Computed values

With BEEF-vdW, we obtain for Ga2YGe2 (I4/mmm, tetragonal) a calculated Eg of 0.00 eV. Calculations on La2PSb (P4/mmm) with HSE06 yield a lowest ω_opt(Γ) (< 0 if imaginary) of 62.61 1/cm. With SevenNet-0 (machine-learned potential), we obtain for AlCsC2S3O3 (P1, triclinic) (remark: doubtful: the cell and its end members may not have kept one structure) a ΔH_mix relative to CsAlC2O6 (R-3) and CsAlC2S6 (R-3) of 38.37 meV atom⁻¹. With r2SCAN, we obtain for In2Au2MgNa (P-3m1, trigonal) a mass density of 8.835 g/cm³, a nearest-neighbor distance averaged over all atoms of 2.876 Å, a cell length a of 4.745 Å, a cell length c of 6.466 Å and a mean bond length between the Na site and its 14 nearest neighbours of 3.229 Å. Calculations on KScSeTe (R3m) with r2SCAN yield an electron band mass of 0.69 m_e. Calculations on InSc2S (R3m, rhombohedral) with HSE06 (remark: doubtful) yield an average Fermi velocity of 4.896 10⁵ m/s. When unstrained ZnS (4-layer polytype, P63mc) is measured, the volume is 19.81 Å³/atom (diffraction). Calculations on ZnS (P3m1) (-1.5% biaxial strain in the (10-10) plane) with PBEsol yield a volume of 18.9 Å³/atom. Calculations on Pb2ZnMgAs4 (I-4, tetragonal) (+1.2% uniaxial deformation along [100]) with PET-OMat-S (machine-learned potential) yield a lowest ω_opt(Γ) (< 0 if imaginary) of 44.55 1/cm. With PBEsol, we obtain for Pd2LaSbAs (Cmcm, orthorhombic) a volume of 20.7 Å³/atom. With PET-OMat-S (machine-learned potential), we obtain for GaRhRuTa (F-43m, cubic) (remark: without LO-TO splitting) a highest optical phonon frequency at Γ of 180 1/cm. With r2SCAN, we obtain for V2TiC2 (R-3m, rhombohedral) a volume of 10.6 Å³/atom. With MS2, we obtain for Zr4CO3 (Pm-3m, cubic) (remark: doubtful: the cell and its end members may not have kept one structure) a ΔH_mix relative to ZrC (Fm-3m) and ZrO (Fm-3m) of -88.25 meV atom⁻¹.